First-principles data

[PBE+U] LiCr4Ni3O12 (space group Im-3): net spin moment = 0.65 μ_B/atom
[GW (G₀W₀@PBE)] α-sodium aluminum dioxide: theoretical Eg^dir = 7.333 eV
[MACE-MPA-0 (machine-learned potential)] Cd2Zn3SeTe4 (space group #160), uniaxially strained by -2.4% along [1-100]: total energy per atom referenced to zero strain = 2.627 meV/atom, applied uniaxial stress (σ > 0 for tension) = -1.100 GPa
[DFT-PBE] Ni4GeSi (space group #59), uniaxially strained by +0.8% along [010]: cell volume per atom = 11.5 A^3/atom
[DFT (r2SCAN)] BiOBr (bismuth(III) oxybromide) (space group #62), (001) plane strained biaxially by +2.25%: maximum first-shell bond length around bismuth = 2.276 Å, (001) out-of-plane strain = -1.208 %
[hybrid DFT (HSE06)] BiFeO3 (bismuth iron oxide) (space group #161), FM: net spin moment = 1.00 μ_B/atom [experiment: BiFeO3 (perovskite): saturation moment per atom = 0.01 μB (in a saturating field, 5 K, weak ferromagnetism of canted antiferromagnet, epitaxial film, SQUID magnetometry)]
[SevenNet-0 (machine-learned potential)] Mn6CdGaC2 (space group #123): bulk modulus K = 125 GPa
[DFT-PBEsol] InAlAsBi (space group #25), at the lattice parameters of InAlAsSb: bulk modulus K = 60 GPa
[DFT-PBEsol] Mn3Fe3Sn2 (space group #187): density of states within about 0.2 eV of the Fermi energy = 0.788 states/eV per atom, spin polarisation of the electronic states near the Fermi level = 27.79 %, largest on-site spin moment = 1.869 Bohr magnetons
[Tersoff (force field)] Ge3Si (space group C2/m), -1.6% biaxial strain in the (100) plane: cell volume per atom = 21.4 A^3/atom
[DFT-PBEsol] inverse perovskite Ca3SnO: mass per unit volume = 3.869 g/cc, ⟨dNN⟩ = 2.590 Å, a-axis lattice constant = 4.783 Å, mean distance between the tin site and the 12 closest atoms = 3.382 Å [experiment: a = 4.827 Å (single crystal, 295 K, single-crystal X-ray diffraction)]
[DFT-PBEsol] PtPdSi2 (space group #11), uniaxially strained by -1.2% along [001]: cell volume per atom = 14.7 A^3/atom
[DFT-PBEsol] HfGe2SiO8 (space group Pm): formation energy = -2.36 eV atom⁻¹
[AM05] MgCd3O4 (space group P3m1), -1% uniaxial strain along [0001]: total energy per atom referenced to zero strain = 0.363 meV/atom, applied uniaxial stress (σ > 0 for tension) = -0.683 GPa
[DFT-PBE] SnGe13 (space group #8), (010) plane strained biaxially by -1%: total energy per atom referenced to zero strain = 2.149 meV/atom, average in-plane stress (σxx + σyy)/2 (tensile > 0) = -1.349 GPa
[vdW-DF2] CoAs (cobalt monoarsenide) (space group #36): formation energy = 0.07 eV atom⁻¹ [experiment: CoAs (Pnma): formation enthalpy = -40.6 kJ/mol (298.15 K)]